Computed values

- NbSi$_2$C$_3$ (No. 156): r2SCAN+rVV10 volume per atom 10.9 Å3/atom
- InGaAl2N4 (P3m1), +1% uniaxial strain along [0001]: PBE0@PBE theoretical minimum direct energy gap 2.871 eV
- ordered Ga$_{0.25}$Al$_{0.75}$N (No. 156), -1% biaxial strain in the (0001) plane: PBEsol lowest q = 0 optical phonon frequency ν$_{opt}$ (minus sign if imaginary) 127.9 cm-1, ⟨ε$_∞$⟩ 4.809
- LiFe6Ge3Si (R3m), -3.6% uniaxial strain along [0001], other dimensions held: MACE-MPA-0 (machine-learned potential) E$_{strained}$ − E$_{unstrained}$ 11.63 meV per atom, longitudinal stress in uniaxial tension (+) or compression (−) -8.786 GPa
- RbCuTiN2 (P-4m2), +0.8% biaxial strain in the (110) plane: PBEsol theoretical minimum direct energy gap 1.183 eV
- In$_3$PAs$_2$ (No. 25), -1% biaxial strain in the (001) plane: HSE06 theoretical E$_{gap}$ 0.68 eV [lab value: unstrained In3PAs2 (alloy, F-43m): band gap 0.7 eV (0 K, transmission edge and photoluminescence)]
- ordered InP$_{0.5}$Sb$_{0.5}$ (No. 156), P3m1 order with 50% unlike pairs: PBE total energy minus that of the P3m1 configuration in which 25% of pairs are unlike 3.830 meV per atom
- Ta$_3$Al$_3$N$_8$ (No. 6): PBE theoretical E$_{gap}$ 2.05 eV
- SiGe (P-3m1): HSE06 theoretical minimum direct energy gap 0.903 eV
- GaEu$_3$ (No. 225): SevenNet-l3i5 (machine-learned potential) shear modulus (VRH average) 3.09 GPa, VRH Young's modulus 8.89 GPa, C$_{11}$ 24.45 GPa, C$_{12}$ 24.10 GPa, C$_{44}$ 9.48 GPa, Voigt-Reuss-Hill Poisson ratio ν$_{VRH}$ 0.439
- SnCu$_2$Au$_2$Sb (No. 107): PBEsol theoretical E$_{gap}$ 0.00 eV
- In$_3$Li (No. 221): PW91 volume per atom 24.3 Å3/atom
- rock-salt InSb (No. 225), +0.5% uniaxial strain along [111]: PBEsol (remark: without LO-TO splitting) highest optical phonon frequency at Γ 111 cm-1 [lab value: unstrained InSb (zincblende, F-43m): highest zone-centre phonon 179.6 cm⁻¹ (300 K, polarized micro-Raman)]
- α-NaVO3 (C2/c), +2% biaxial strain in the (001) plane: PBE (remark: doubtful) m$_h$* (harmonic average over directions) 6.707 m0
- AlGaN2 (R-3m): PBEsol volume per atom 8.8 Å3/atom
- Mo$_2$RuNb (No. 225): PET-OMat-S (machine-learned potential) heat of formation 0.10 eV atom⁻¹
- Ta$_2$NbO$_6$ (No. 164): PBE electronic density of states near the Fermi level (within about 0.2 eV) 0.559 states/eV per atom
- Ga$_5$InSb$_6$ (No. 8): PET-MAD-S 1.6 (machine-learned potential) bulk modulus 47 GPa
- PdCoPAs (No. 25): PBEsol volume per atom 14.2 Å3/atom
- TiSiC$_2$ (No. 186), +1% biaxial strain in the (0001) plane: PBE E$_{strained}$ − E$_{unstrained}$ 2.443 meV per atom, half-trace of the in-plane stress tensor (compression negative) 3.284 GPa
- GeSe, sheet, +1.5% biaxial strain in its plane: PBE (remark: without LO-TO splitting) highest optical phonon frequency at Γ 231 cm-1
- ordered PbS$_{0.2}$Se$_{0.8}$ (No. 71), +3.6% uniaxial strain along [001], other dimensions held: mBJ m$_h$* (harmonic average over directions) 0.185 m0
- Zn$_3$Na$_2$Te$_4$ (No. 215): LDA conduction-band effective mass 0.09 m0
- auricupride (Cu$_3$Au): EAM (force field) volume per atom 13.0 Å3/atom [lab value: volume 13.08 Å³/atom (diffraction)]